Calculated properties

ωB97X run on C4H7BrINSe2 (space group Cc), on the lattice of C4H7BrINS2 finished: calculated Eg (direct) = 8.011 eV
HSE06+D3 run on C12H14Cl2N2O8 (space group P-1, #2) finished: calculated Eg (direct) = 4.775 eV
evGW0@r2SCAN run on CsCl-type CsBr (space group Pm-3m), -2.4% biaxial strain in the (110) plane finished: calculated Eg (direct) = 7.338 eV; vs measured: unstrained CsBr (Pm-3m): band gap = 7.3 eV
HSE06 run on Cs2KHS2O8 (space group C2/m) finished: calculated Eg (direct) = 7.132 eV
HSE06 run on BaCaO2 (space group P4/nmm, #129) finished: calculated Eg (direct) = 3.639 eV, median optical transition energy E_med = 8.898 eV
HSE06+D3(BJ) run on Zr2PtS2Se4 (space group P3m1) finished: calculated Eg (direct) = 1.290 eV
DD-RSH-CAM+SOC run on Ba4SbBr5 (space group C2/m) finished: calculated Eg (direct) = 3.061 eV
M06-SX run on Pb2Mg2SSe3 (space group P4mm), -1.5% biaxial strain in the (110) plane finished: calculated Eg (direct) = 1.654 eV
SCAN0 run on Al2BiSbO8 (space group Immm, #71) finished: calculated Eg (direct) = 3.070 eV
HSE06 run on CsNa2SbSe4 (space group I-42m, #121) finished: calculated Eg (direct) = 2.733 eV
evGW0@r2SCAN run on carbon dioxide (space group Pbcn, #60), pressure: 4.5 GPa finished: calculated Eg (direct) = 10.94 eV
r2SCANh run on Sc4N2Te3 (space group Pnma, #62) finished: calculated Eg (direct) = 1.894 eV
TASK run on CdSnMg2Te4 (space group I-4, #82) finished: calculated Eg (direct) = 2.346 eV
r2SCAN run on In6Al3GaP10 (space group Pm, #6), (100) biaxial strain, ε = -4.5% finished: calculated Eg (direct) = 1.266 eV
PBEsol run on α-trizinc diphosphide, pressure: 20 GPa finished: calculated Eg (direct) = 0.145 eV; vs measured: Zn3P2 (P42/nmc) at ambient pressure: band gap = 1.5 eV
PBEsol run on hafnium(IV) oxide (space group P42/nmc, #137) finished: calculated Eg (direct) = 4.573 eV; vs measured: HfO2 (monoclinic, P21/c): smallest direct gap = 5.61 eV (powder, 300 K, diffuse reflectance)
LDA run on In2SeS (space group P-3m1, #164) finished: calculated Eg (direct) = 0.509 eV
HSE06+D3(BJ) run on Hf2Zr2Se7Te (space group Cm, #8), +2% [001] uniaxial strain, lateral dimensions fixed finished: calculated Eg (direct) = 0.428 eV
N12-SX run on In2Si2P3Br3, sheet, lattice parameters set to Al2Si2P3Br3 values finished: calculated Eg (direct) = 2.229 eV
HSE06 run on Ga3AlPAs3 (space group P3m1) finished: calculated Eg (direct) = 1.701 eV
HSE06 run on Mg3SnSi2O8 (space group C2/m, #12) finished: calculated Eg (direct) = 3.545 eV
LDA run on Zn2SSe (space group P3m1, #156) finished: calculated Eg (direct) = 1.313 eV
DD-r2SCANH run on AgSbS16F6 (space group C2/c, #15) finished: calculated Eg (direct) = 4.630 eV
HSE06+D3(BJ) run on C10H10F6IN2P (space group C2/m) finished: calculated Eg (direct) = 4.699 eV
HSE06 run on SrIn2SnO6 (space group R-3, #148), (0001) biaxial strain, ε = +0.5% finished: calculated Eg (direct) = 3.926 eV, energy difference ΔE with respect to the unstrained lattice = 0.647 meV per atom, average in-plane normal stress (+ tensile, − compressive) = 1.529 GPa
HSE06 run on Cs2PbF2Br4 (space group C2/m) finished: calculated Eg (direct) = 2.393 eV
r2SCAN+D3(BJ) run on HgInTeI (space group P3m1, #156) finished: calculated Eg (direct) = 1.139 eV
HSE06+D3(BJ) run on C6H9N3S2 (space group P21), +1.2% biaxial strain in the (001) plane finished: calculated Eg (direct) = 2.910 eV, harmonic average of the effective mass of holes over crystal directions = 3.103 m_e
optB88-vdW run on Y6WO12 (space group R-3, #148) finished: calculated Eg (direct) = 3.256 eV
optB88-vdW run on AgAlS2 (space group Pna21) finished: calculated Eg (direct) = 2.310 eV; vs measured: AgAlS2 (chalcopyrite, I-42d): band gap = 3.13 eV
evGW@r2SCAN run on Ag3GeF7 (space group R3m, #160), uniaxially strained by +1.5% along [11-20] finished: calculated Eg (direct) = 4.345 eV
GW (G₀W₀@r2SCAN) run on CsGeSbCl6 (space group P312, #149), lattice parameters set to CsGeSbBr6 values finished: calculated Eg (direct) = 4.753 eV